{"compound": "Si3As4", "space_group": "P-43m", "method": "PBE", "formation energy [eV atom⁻¹]": -0.01}
{"compound": "orthorhombic Mo2C", "method": "PBE", "volume per atom [Å³ per atom]": 12.5}
{"compound": "YMnSi", "space_group": "P4/nmm", "method": "PBEsol", "a-axis lattice constant [Å]": 3.876, "lattice parameter c [Å]": 7.082, "crystallographic density Dx [g/cc]": 5.367, "mean distance to the closest neighbouring atom [Å]": 2.564, "closest atom–atom distance [Å]": 2.399, "experiment": "a = 3.978, c = 7.152 Å (powder X-ray diffraction)"}
{"compound": "Au", "system": "thin (111)-oriented layer, about 7 Å thick, with Ni for the outermost Au", "method": "LDA", "calculated electronic band gap [eV]": 0.00}
{"compound": "SiGeO4", "space_group": "I41md", "system": "(110) surface, 6.5 Å film", "method": "r²SCAN", "mean distance to the closest neighbouring atom [Å]": 1.757, "geometric slab thickness excluding atomic radii [Å]": 6.170, "closest atom–atom distance [Å]": 1.695}
{"compound": "YScO3", "space_group": "Pnma", "method": "HSEsol", "calculated electronic band gap [eV]": 6.31, "experiment": "YScO3 (phase not stated): band gap = 5.8 eV (film, co-sputtered on Ge)"}
{"compound": "MoH", "space_group": "P42/mmc", "method": "PBE", "mean density of states in a window of roughly ±0.4 eV centred on EF [states/eV per atom]": 0.573}
{"compound": "wurtzite BP", "system": "(10-10) surface, 13.8 Å film", "method": "PBEsol", "surface energy [J m-2]": 1.66}
{"compound": "PdPb2", "space_group": "I4/mcm", "method": "PBE", "mean density of states in a window of roughly ±0.4 eV centred on EF [states/eV per atom]": 0.475}
{"compound": "AlBAs2", "space_group": "R3m", "system": "(11-20) surface, 5.6 Å film", "method": "HSE06", "remark": "doubtful: the step to a band edge, which was taken from another method's bands, may not hold here", "calculated electronic band gap [eV]": 0.00}
{"compound": "In2SbAs", "space_group": "P-4m2", "system": "neutral Vac_In center, 32-atom cell, from the pure elements", "method": "PET-OMAD-S (machine-learned potential)", "E_f [eV]": 2.29}
{"compound": "Sn3Ge6SeS5Te3", "space_group": "P31m", "method": "PBE", "mixing energy relative to SnGe2Se2Te and SnGe2S2Te in the P3m1 structure [meV per atom]": -1.854}